Computed values

Cs2 Te4 Zn3 (Ibam)
functional: hybrid DFT (HSE06)
computed electronic band gap: 2.63 eV

Ho2 Mg1 Si2 (P4/mbm)
functional: DFT (r2SCAN)
remark: 4f moments left out
magnetic moment: 0.00 Bohr magnetons per atom

Cu1 Pt3 Y2 (P63/mmc)
functional: DFT (r2SCAN)
incompressibility: 156 GPa

Ag1 Al1 Cd2 O4 (I-42m)
functional: DFT (r2SCAN)
crystal density: 6.14 g/cm^3
E_compound − E_competing phases: 93 meV atom⁻¹
energy of cohesion: 4.12 eV per atom

Ag2HgSiO4 (I-4), (100) surface
functional: DFT (r2SCAN)
remark: perhaps lowered by a distortion
γ_surf: 0.43 J/m2

Be4 Cd1 Te5 (I-4m2)
functional: DD-r2SCANH with spin-orbit coupling
computed electronic band gap: 2.55 eV

HfVAs (I4/mmm)
functional: DFT (r2SCAN)
V/N: 16.3 Å³/atom

Sc2 Se3 (Fddd), wavelength: 589
functional: HSE06 with independent particles, at long wavelengths
n(0) (HSE06, IPA): 2.72
static birefringence Δn (HSE06, IPA): 0.015

(0001)-oriented C1 Hf6 O1 surface (P-31c)
functional: r2SCAN+rVV10
γ_surf: 2.19 J/m2

In7 Ni1 O32 V8 (C2/m)
functional: DFT (r2SCAN)
remark: the magnetic order is undecided
magnetic moment: 0.06 Bohr magnetons per atom

Y3AgS (Pnma)
functional: DFT (r2SCAN)
modulus of rigidity (G): 31 GPa
modulus of elasticity: 81 GPa

Cl4 Fe1 K1 (Pnna)
functional: r2SCAN+U+rVV10
V/N: 27.9 Å³/atom
measured: Cl4 Fe1 K1 (P21): volume = 29.37 Å³/atom (293 K, diffraction)

Sb16Te3 (R-3m)
functional: r2SCAN+D4
V/N: 31.3 Å³/atom

In1 O19 Ta7 (P-6c2)
functional: hybrid DFT (HSE06)
computed electronic band gap: 3.65 eV

Na2OsO5 (Cc)
functional: DFT (r2SCAN)
computed electronic band gap: 1.84 eV

Y3Tl (P63/mmc), (20-21) surface
functional: DFT (r2SCAN)
γ_surf: 0.95 J/m2

Be7 Mn1 Sb16 Sn8 (I-4)
functional: DFT (r2SCAN)
V/N: 28.8 Å³/atom

Ba2 S2 Si1 Te2 (P21/m)
functional: hybrid DFT (HSE06)
computed electronic band gap: 2.29 eV

Ti4Fe4Si7 (I4/mmm)
functional: DFT (r2SCAN)
modulus of rigidity (G): 121 GPa
modulus of elasticity: 293 GPa

In5 O12 Y3 (Ia-3d)
functional: hybrid DFT (HSE06)
computed minimum vertical gap between the valence and conduction bands: 3.46 eV

calcite-type ScBO3
functional: r2SCAN+U
crystal density: 3.44 g/cm^3
E_compound − E_competing phases: -18 meV atom⁻¹
measured: density = 3.45 g/cm³ (calcite type)

Sc4InSe6 (Cmcm)
functional: r2SCAN+rVV10
crystal density: 5.03 g/cm^3
E_compound − E_competing phases: 107 meV atom⁻¹
energy of cohesion: 4.94 eV per atom
density of states at the Fermi level: 0.28 per eV per atom

Cu7 Ge1 (Fm-3m), Zn interstitial
functional: DFT (r2SCAN)
net spin moment change of the simulation cell after inserting one zinc atom: 0.00 μ_B

ordered PbZr0.6Ti0.4O3 (Cm)
functional: the study of doping limits (r2SCAN, against HSE06's band edges)
p-type pinning energy relative to the VBM: 0.96 eV